Calculations on ordered Zn0.75Cd0.25Te (space group P63mc, hexagonal) with DFT-PBEsol yield a lattice parameter a of 8.704 Å, a length of lattice vector c of 7.164 Å, a mass density of 5.786 g/cm³ and an avg. NN distance rNN of 2.651 Å. With MACE-MPA-0 (machine-learned potential), we obtain for Ag3NbO4 (space group C2/c, monoclinic) a lowest zone-center optical phonon frequency (negative if imaginary) of 12.87 cm^-1. Calculations on VW2NbC4 (space group Pmm2, orthorhombic) (pressure: 5 GPa) with LAK yield a DOS within ~0.2 eV of EF of 0.629 states/eV per atom. Calculations on ThRu2Ge2 (space group I4/mmm, tetragonal) (+0.8% uniaxial strain parallel to [110]) with r2SCAN+rVV10 yield a DOS within ~0.2 eV of EF of 0.431 states/eV per atom. With PET-OMat-S (machine-learned potential), we obtain for ordered Mg0.5Zn0.5O (space group P4/mmm, tetragonal) a cell volume per atom of 9.9 Å3/atom. Calculations on HfTiV2O8 (space group Imm2, orthorhombic) with DFT (LDA) yield a computed band gap Eg of 0.00 eV. With DFT-PBEsol, we obtain for CoRuNi2Ge4 (space group Pm, monoclinic) a DOS within ~0.2 eV of EF of 0.404 states/eV per atom. Calculations on Ga3PAs2 (space group Cc) with GW (G₀W₀@PBE) yield a computed band gap Eg of 1.71 eV. With DFT-PBE, we obtain for a 2D slab of GeBiSbTe4 (biaxially strained in plane by +0.5%) (remark: doubtful) an IP of 5.24 eV. With DFT-r2SCAN, we obtain for Ag2ZnHgAs2S6 (space group P1, triclinic) a formation energy per atom of -0.30 eV atom⁻¹. Calculations on LiCH3Se3 (space group Pna21) with r2SCAN+D3(BJ) (remark: doubtful) yield an orientationally averaged effective hole mass (harmonic average) of 2.328 m_e. With DFT-r2SCAN, we obtain for GaBiO4 (space group P3121, trigonal) (remark: doubtful: it includes the strain energy of another functional's geometry) a formation energy per atom of -1.13 eV atom⁻¹. Calculations on Sr3Ni2WO9 (space group P-3m1) with PBE+U yield a lattice parameter a of 5.575 Å and a length of lattice vector c of 6.926 Å. With DFT-r2SCAN, we obtain for In3GaPSb2As (space group Pmm2, orthorhombic) (-3% uniaxial strain parallel to [001]) a lowest zone-center optical phonon frequency (negative if imaginary) of 45.28 cm^-1. Calculations on yttrium tantalate (YTaO4) (space group P-4m2, tetragonal) (pressure: 5 GPa) with PET-OMAD-S (machine-learned potential) yield a cell volume per atom of 10.9 Å3/atom. When YTaO4 (P2/c) at ambient pressure is measured, the volume is 12.22 Å³/atom (diffraction). With HSE06@PBE, we obtain for SnSi5C6 (space group P3m1, trigonal) (-2% uniaxial strain parallel to [1-100]) a computed minimum vertical band gap of 3.309 eV. Calculations on HfTa2Nb2Si5 (space group R3m) with AM05 (remark: doubtful: it includes the strain energy of another functional's geometry) yield a formation energy per atom of -0.27 eV atom⁻¹. With PET-OMat-S (machine-learned potential), we obtain for GaInAsBi (space group Pmm2, orthorhombic) (remark: without LO-TO splitting) a highest phonon wavenumber at q = 0 (without LO–TO splitting) of 196 cm^-1. Calculations on Cu2ZnSnO4 (space group P4mm) with DFT-r2SCAN yield a computed band gap Eg of 0.00 eV. Calculations on zinc-blende silicon carbide with WC yield a computed band gap Eg of 1.29 eV. In the lab, SiC (F-43m) shows a band gap of 2.3 eV (β (cubic, 3C)). With rev-vdW-DF2, we obtain for MoSnS2Te2 (space group P-6m2, hexagonal) (pressure: 3 GPa) a volumetric strain of -5.913 %. Calculations on a 2D slab of Hf2PtS5Se with BLYP (remark: doubtful) yield an electron affinity (EA) of 4.60 eV. Calculations on IrNi7Si4 (space group P-3m1, trigonal) with revPBE yield a formation energy per atom of -0.46 eV atom⁻¹. With mBJ, we obtain for Mg2TiGeO6 (space group R3, rhombohedral) an orientationally averaged effective hole mass (harmonic average) of 1.998 m_e. Calculations on cubic rubidium sulphide with DFT (LDA) (remark: without LO-TO splitting) yield a highest phonon wavenumber at q = 0 (without LO–TO splitting) of 161 cm^-1. Calculations on elpasolite Rb2KCrF6 with MS2 yield a magnetic moment per atom of 0.30 μB per atom. Calculations on GdAu4Ge2 (space group P42/mmc, tetragonal) with PBE+U yield a cell volume per atom of 19.9 Å3/atom. With DFT-PBEsol, we obtain for ordered In0.5Al0.5P (space group P3m1, trigonal) (-2% biaxial strain parallel to (11-20)) a lowest zone-center optical phonon frequency (negative if imaginary) of 66.39 cm^-1, a mean electronic dielectric constant ε∞ of 9.311 and a n_avg (long-wavelength limit, mean over directions) of 3.051. Experimentally, In0.5Al0.5P (alloy, F-43m) has a refractive index of 2.9251 (film, at 1735.21 nm, spectroscopic ellipsometry at 1.735 µm). With DFT-PBE, we obtain for ordered Hf0.25Zr0.75O2 (space group Pmm2, orthorhombic) (+6.75% shear deformation between [100] and [010]) an electron effective mass of 0.79 m_e. Calculations on Ge2ZrSnO6 (space group R3m, rhombohedral) with MACE-MPA-0+D3(BJ) (machine-learned potential) (remark: without LO-TO splitting) yield a highest phonon wavenumber at q = 0 (without LO–TO splitting) of 714 cm^-1. With WC, we obtain for PbMgSeTe (space group P3m1, trigonal) an electron effective mass of 0.40 m_e. Calculations on Hg3SeTe2 (space group Imm2, orthorhombic) with PET-MAD-S 1.6 (machine-learned potential) yield a lowest zone-center optical phonon frequency (negative if imaginary) of 20.05 cm^-1.